Ca3Rh8B6 (Fmmm): theory against experiment

Band gap
- expt.: 0 eV (a metal, no gap)
- calculated, DFT (PBE): 0.00 eV
- calculated, r2SCAN meta-GGA: 0.00 eV

Volume
- expt.: 13.37 Å³/atom (diffraction)
- calculated, DFT (PBE): 13.6 Å³/atom
- calculated, r2SCAN meta-GGA: 13.38 Å³/atom

Superconducting temperature
- expt.: 4 K
- calculated, r2SCAN meta-GGA: 0 K